Simulation summary

Crystal; Space group; Case; experimental value; Theory; Remark; Result
Ta₅Cr intermetallic; C2/m, No. 12; +1% [001] uniaxial strain; -; HSEsol; -; theoretical E_g 0.00 eV
Na2CuAg3Cl6; C2; -; -; hybrid DFT (HSE06); -; theoretical E_g 2.71 eV
Sr₃Ca₂Bi₂O₂ (strontium calcium bismuth oxide); P4̄m2, No. 115; -; -; r²SCAN0; -; theoretical E_g 2.12 eV
CaSnTe₂ (calcium tin telluride); P4/mmm, No. 123; -; -; DFT-PBEsol; -; bulk modulus B_0 44 GPa
Pt₄GaAl₃ intermetallic; P4/mmm, No. 123; -; -; DFT (r2SCAN); -; volume 14.5 Å³/atom
NbV₅C₂N₄; Amm2, No. 38; same cell size and shape as Ta₅NbC₂N₄; -; DFT-PBEsol; -; electrical resistivity at 300 K 62.0 μΩ cm
Zn3Al; R-3m; -; -; DFT-PBEsol; -; "lowest zone-centre optic mode frequency (negative when imaginary) 73.28 cm⁻¹; ρ_ab (phonon-limited, 300 K) 5.083 μΩ cm; c-axis resistivity due to electron-phonon scattering at room temperature 5.734 μΩ cm; EPC constant λ 0.458; electron MFP at room temperature 13.82 nm"
Al₂BP₃; I4̄m2, No. 119; +2.25% shear deformation between [001] and [110]; -; DFT (r2SCAN); -; "lowest zone-centre optic mode frequency (negative when imaginary) 135.7 cm⁻¹; lattice thermal conductivity (κ_xx + κ_yy + κ_zz)/3 at room temperature 47.92 W m-1 K-1; basal-plane (⊥ c) lattice thermal conductivity at room temperature 51.84 W m-1 K-1; isotropic average of the lattice thermal conductivity tensor at room temperature in the absence of isotopic disorder 48.35 W m-1 K-1"
Cd₇ZnTe₈ (cadmium zinc telluride); P3m1, No. 156; -; -; DFT-PBEsol; -; effective mass of electrons 0.06 mₑ
LiRbTeBr₆; P312, No. 149; -; -; hybrid DFT (HSE06); -; formation energy from the elements -1.07 eV/atom
Rb2CaMgF6; Fm-3m; -; -; DFT-PBEsol; -; static dielectric constant 8.1
Ca₈Pd₃Au intermetallic; P422, No. 89; -; -; DFT (LDA); -; formation energy from the elements -0.56 eV/atom
BCl3; P63/m; at 3 GPa; BCl3 (P63/m) at ambient pressure: volume = 26.21 Å³/atom (diffraction); HSE06+D3; -; volume 21.7 Å³/atom
SrMg₂Ag₃ intermetallic; P6/mmm, No. 191; -; -; optB88-vdW; doubtful: it includes the strain energy of another functional's geometry; formation energy from the elements -0.24 eV/atom
Pt₂Pd₂Zn intermetallic; C2/m, No. 12; -; -; GAM; -; electronic density of states near the Fermi level (within about 0.4 eV) 1.084 states/eV per atom
SiHF₃; Cmc2₁, No. 36; -; -; HSE06+D3; -; theoretical minimum vertical band gap 10.13 eV